First-principles data

Q: What does PET-OMAD-S (machine-learned potential) give for Ge₃As₄ (No. 176)?
A: The incompressibility is 37 GPa.

Task: estimate the GGA-PBEsol result for ordered HgS₀.₅Te₀.₅ (No. 115) (biaxial ε∥ = +0.5%, (001) plane).
Answer: strain energy per atom 0.197 meV/atom and avg. in-plane stress (+ = tension) 0.210 GPa

Task: estimate the GGA-PBE result for W₂ReO₉ (No. 65) ([100] axis strained uniaxially by -0.75%) (remark: doubtful).
Answer: density of states within about 0.4 eV of the Fermi energy 0.154 states/eV per atom

Task: estimate the MACE-MPA-0 (machine-learned potential) result for Ca₂TiRuO₆ (No. 123).
Answer: volume 11.9 Å^3/atom

Task: estimate the LAK result for AuInTeSe (R3m) (on the lattice of AuBiTeSe).
Answer: density of states within about 0.2 eV of the Fermi energy 0.491 states/eV per atom and average vF 5.041 10⁵ m/s

Q: What does GGA-PBEsol give for Si5C4Ge (P3m1) (remark: without LO-TO splitting)?
A: The highest optical phonon frequency at Γ is 888 1/cm.

In the lab, unstrained As (R-3m) shows a highest zone-centre phonon of 257 cm⁻¹ (A1g mode, crystalline arsenic, Raman).
Task: estimate the r2SCAN+rVV10 result for gray As (R-3m) (+2.4% uniaxial strain along [1-100]) (remark: without LO-TO splitting).
Answer: highest optical phonon frequency at Γ 256 1/cm

In the lab, CaZnC2O6 (R-3) shows a refractive index of 1.55 (minrecordite, at 589 nm, along c).
Task: estimate the r2SCAN+D3(BJ)-ATM result for minrecordite CaZnC₂O₆.
Answer: minimum optical phonon frequency ω_min at the Γ point (imaginary modes negative) 130.3 1/cm, relative permittivity εr (electronic contribution, averaged over directions) 2.912, orientationally averaged refractive index in the long-wavelength limit 1.706 and Δn (ne − no) -0.200

Q: What does GGA-PBE give for BaNb₂Bi₂O₁₁ (No. 166) (at the lattice parameters of BaNb₂V₂O₁₁)?
A: The average distance from each atom to its closest neighbor is 1.993 Å and the avg. NN distance at the Bi site (4 neighbors) is 1.965 Å.

Task: estimate the GGA-PBEsol result for NiCu (No. 129).
Answer: magnetic moment per atom 0.16 μB per atom

Task: estimate the GGA-PBE result for Mg₆WTeO₁₂ (No. 148) (remark: doubtful: it includes the strain energy of another functional's geometry).
Answer: formation energy per atom -2.31 eV atom⁻¹

Q: What does EAM (force field) give for L10 iron palladium?
A: The volume is 13.4 Å^3/atom.

Q: What does GGA-PBE give for Pb3ZrTi2O9 (Cmm2) (+1.2% uniaxial strain along [010])?
A: The volume is 14.2 Å^3/atom.

Measurements on Mo5B2Si (I4/mcm) at ambient pressure find a volume of 12.46 Å³/atom (diffraction).
Q: What does r²SCAN give for Mo5B2Si (I4/mcm) (at 7.5 GPa)?
A: The volume is 12.3 Å^3/atom.

Task: estimate the SevenNet-0 (machine-learned potential) result for GeBi₂SeTe₃ (No. 44).
Answer: volume 33.9 Å^3/atom

Q: What does GGA-PBEsol give for ordered In₀.₅Al₁.₅O₃ (No. 146) (biaxial ε∥ = +2.4%, (0001) plane) (remark: doubtful)?
A: The strain energy per atom is 15.62 meV/atom.

Measurements on GaAs (F-43m) find a volume of 22.59 Å³/atom (diffraction).
Q: What does GGA-PBE give for ZB gallium arsenide?
A: The volume is 23.7 Å^3/atom.

Task: estimate the LAK result for SnCuO₂ (No. 99) (at a pressure of 3 GPa).
Answer: calculated bandgap energy 0.00 eV

Q: What does GGA-PBEsol give for a freestanding sheet of tin dioxide (SnO₂)?
A: The ionization potential is 8.40 eV.

Experimentally, SiC (F-43m) has a formation enthalpy of -65.3 kJ/mol (β, cubic, 298 K).
Q: What does LAK give for beta-silicon carbide (remark: doubtful: it includes the strain energy of another functional's geometry)?
A: The formation energy per atom is -0.30 eV atom⁻¹.

Task: estimate the r²SCAN result for AlMo (No. 65).
Answer: volume 15.1 Å^3/atom

Q: What does SevenNet-l3i5+D3(BJ) (machine-learned potential) give for lanthanum dititanate (La₂Ti₂O₇) (No. 36) (remark: without LO-TO splitting)?
A: The highest optical phonon frequency at Γ is 784 1/cm.

Q: What does vdW-DF-C09 give for Pt₄S₃Se₃Te₂ (No. 6) ([100] axis strained uniaxially by +3%)?
A: The volume is 20.9 Å^3/atom.

Task: estimate the r2SCAN+D3(BJ) result for ordered PtS₀.₇₅Se₁.₂₅ (No. 156) (biaxial ε∥ = +2.4%, (0001) plane).
Answer: density of states within about 0.4 eV of the Fermi energy 0.198 states/eV per atom, strain energy per atom 13.13 meV/atom and avg. in-plane stress (+ = tension) 4.298 GPa

Task: estimate the GGA-PBE result for In₂GeSiO₇ (No. 8) (remark: doubtful).
Answer: hole conductivity effective mass (directional harmonic mean) 1.697 m₀

Q: What does r²SCAN give for magnesium germanium nitride (MgGeN₂) (No. 160) ((0001) in-plane biaxial strain of +1.5%, no out-of-plane cell relaxation)?
A: The strain energy per atom is 5.625 meV/atom and the avg. in-plane stress (+ = tension) is 5.215 GPa.

In experiments on TiO2 (P42/mnm), the volume is 10.41 Å³/atom (diffraction).
Task: estimate the GGA-PBEsol result for titanium dioxide (TiO₂) (No. 227).
Answer: volume 24.2 Å^3/atom

Task: estimate the GW (G0W0 from PBE) result for CsO₃Cl (No. 160) (biaxial ε∥ = +1.5%, (11-20) plane).
Answer: calculated smallest direct gap 8.835 eV

When CaCu5 (P6/mmm) is measured, a = 5.09 Å (hP6).
Task: estimate the GGA-PBE result for CaCu5 (P6/mmm).
Answer: cell length a 5.123 Å, c 4.047 Å, mass per unit volume 6.460 g/cm³ and average distance from each atom to its closest neighbor 2.581 Å

Q: What does WC give for rocksalt scandium nitride?
A: The density of states within about 0.2 eV of the Fermi energy is 0.026 states/eV per atom.

Q: What does rSCAN give for LiMn₂InTe₄ (No. 121)?
A: The magnetic moment per atom is 0.00 μB per atom.

Q: What does GGA-PBE give for ZrTi₂N₃ (No. 164)?
A: The volume is 10.5 Å^3/atom.